Simulation summary

We ran hybrid DFT (HSE06) on Ga<sub>3</sub>AlPBiAs<sub>2</sub> (Pm, No. 6) (remark: doubtful: it includes the strain energy of another functional's geometry) and found that its E<sub>mix</sub> (ref. Ga<sub>3</sub>AlPAs<sub>3</sub> and Ga<sub>3</sub>AlPBi<sub>3</sub>, both Pmm2) is 35.35 meV atom⁻¹.
We ran DFT (r2SCAN) on the lanthanum copper aluminum silicide LaCuAlSi<sub>2</sub> (I-4m2, No. 119) and found that its room-temperature resistivity is 26.1 μΩ·cm.
When intermetallic Mg<sub>6</sub>AgZn (I4/mmm, No. 139) is calculated with PET-OMat-S (machine-learned potential), the formation energy per atom is -0.07 eV atom⁻¹.
When SiO2 (amorphous) is measured, the electronic permittivity is 2.25. When SiO2 (quartz) is measured, the refractive index is 1.544 (at 589 nm, uniaxial crystal). When silica (Ibam, No. 72) is calculated with r2SCAN+D4, the lowest ω<sub>opt</sub>(Γ) (< 0 if imaginary) is -48.95 1/cm, the average electronic part of the relative permittivity is 2.376 and the long-wavelength refractive index n<sub>∞</sub> averaged over polarisation directions is 1.541.
When intermetallic Mo<sub>2</sub>RhCu (Pmmm, No. 47) (on the lattice of Mo2RhPt) is calculated with HISS, the electronic density of states near the Fermi level (within about 0.2 eV) is 0.532 states/eV per atom and the average v<sub>F</sub> is 5.421 10⁵ m/s.
We ran rMS-RPBEl on Ag3TaS3Se (R3m) and found that its formation energy per atom is -0.43 eV atom⁻¹.
When CdSbP (C2, No. 5) (+0.5% uniaxial strain along [100]) is calculated with hybrid DFT (HSE06), the calculated VBM–CBM gap is 0.77 eV.
When Zr2PdAu (P4/mmm) is calculated with DFT (PBEsol), the lattice constant a is 4.276 Å, the c-axis length is 3.998 Å, the theoretical density is 11.04 g/cc and the average distance from each atom to its closest neighbor is 2.927 Å.
In experiments on YSi2 (P6/mmm), the volume is 17.53 Å³/atom (diffraction). When ThSi2-type YSi2 (I41/amd) is calculated with PET-OMat-S (machine-learned potential), the atomic volume is 19.3 Å³ per atom.
We ran GLLB-SC on zinc silicon nitride (I-42d, No. 122) (at 2.5 GPa) and found that its calculated VBM–CBM gap is 5.18 eV.
Measurements on MoS2 (R3m) at ambient pressure find a volume of 17.68 Å³/atom (diffraction). When 3R-molybdenum disulfide (at 4 GPa) is calculated with DFT (LDA), the atomic volume is 15.9 Å³ per atom.
When intermetallic Ca<sub>2</sub>Rh<sub>3</sub>Zn (R-3m, No. 166) is calculated with DFT (PBEsol), the atomic volume is 17.3 Å³ per atom.
We ran hybrid DFT (HSE06) on intermetallic MoCu<sub>4</sub>Al<sub>3</sub> (P4/mmm, No. 123) (on the lattice of MoRu4Al3) and found that its total magnetic moment per atom is 0.20 Bohr magnetons per atom.
We ran PBEsol+D3(BJ) on the cesium zinc phosphide Cs<sub>4</sub>ZnP<sub>2</sub> (R-3m, No. 166) (-0.8% biaxial strain in the (0001) plane) and found that its calculated smallest direct gap is 1.149 eV.
When intermetallic Mg<sub>3</sub>Sc<sub>4</sub>Ir (P4/mmm, No. 123) is calculated with hybrid DFT (HSE06) (remark: doubtful), the highest spin moment of any atom is 0.043 μ_B.
We ran DFT (PBEsol) on the magnesium mercury zinc sulfide Mg<sub>2</sub>HgZn<sub>3</sub>S<sub>6</sub> (P3m1, No. 156) and found that its lowest ω<sub>opt</sub>(Γ) (< 0 if imaginary) is 24.77 1/cm.
When intermetallic Zr<sub>2</sub>AgCd (P4/mmm, No. 123) (on the lattice of Zr2AgZn) is calculated with SOGGA, the calculated VBM–CBM gap is 0.00 eV.
When the francium copper bromide Fr<sub>4</sub>CuBr<sub>3</sub> (Cmmm, No. 65) is calculated with vdW-DF2, the atomic volume is 54.4 Å³ per atom.
We ran DFT (r2SCAN) on ordered Mg<sub>0.25</sub>Cd<sub>0.75</sub>Te (I-42m, No. 121) and found that its atomic volume is 34.9 Å³ per atom.
Experiment gives SnBi2Te4 (R-3m) a formation enthalpy of -170.5 kJ/mol (298 K, EMF). When the tin bismuth telluride SnBi<sub>2</sub>Te<sub>4</sub> (R-3m, No. 166) is calculated with r2SCAN+SOC (remark: doubtful: it includes the strain energy of another functional's geometry), the formation energy per atom is -0.21 eV atom⁻¹.
We ran DFT (r2SCAN) on the potassium titanium fluoride KTiF<sub>5</sub> (Immm, No. 71) and found that its lowest ω<sub>opt</sub>(Γ) (< 0 if imaginary) is 18.73 1/cm, its average electronic part of the relative permittivity is 2.023 and its long-wavelength refractive index n<sub>∞</sub> averaged over polarisation directions is 1.422.
We ran OFR2 on the zirconium vanadium niobium nitride ZrVNb<sub>2</sub>N<sub>4</sub> (P3m1, No. 156) and found that its formation energy per atom is -1.44 eV atom⁻¹.
We ran PET-MAD-S 1.6 (machine-learned potential) on ordered Mg<sub>0.8</sub>Zn<sub>0.2</sub>O (I4/m, No. 87) (remark: without LO-TO splitting) and found that its top zone-centre optical mode is 530 1/cm.
We ran DFT (r2SCAN) on Lu10CuAu (I4/mmm) (-1.2% uniaxial strain along [001]) and found that its ⟨ε<sub>⊥</sub>⟩ is 0.337 %.